compound, space group, system, method, remark, result, experiment
ZnCN2, "I-42d, tetragonal", P = 2 GPa, DFT-PBEsol, -, calculated direct band gap 3.876 eV, -
ordered Ga0.5Al0.5N, "I-42d, tetragonal", -, PBEsol on HSE06 bands with spin–orbit coupling, -, "directionally averaged electron mobility at 300 K 1003 cm²/Vs; basal-plane electron mobility at 300 K 1019 cm²/Vs; μe,∥c (300 K) 971.8 cm²/Vs", "Ga0.5Al0.5N (alloy, P63mc): electron mobility = 74 cm²/(V s) (film, 4.4e+18 carriers per cm³, n-type, Si-In co-doped), electron mobility = 33.6 cm²/(V s) (film, doped, 1.4e+18 carriers per cm³, 295 K, Hall mobility, van der Pauw Hall effect)"
α-SrSiO3, C2/c, +0.8% biaxial strain in the (100) plane, PET-OMAD-S (machine-learned potential), -, E_strain 0.891 meV/atom; average in-plane stress (σxx + σyy)/2 (tensile > 0) 1.182 GPa, -
AuBiS2, "R-3m, rhombohedral", (0001) in-plane biaxial strain of -1.5%, DFT-HSE06, without LO-TO splitting, highest Γ-point phonon frequency 391 cm^-1, -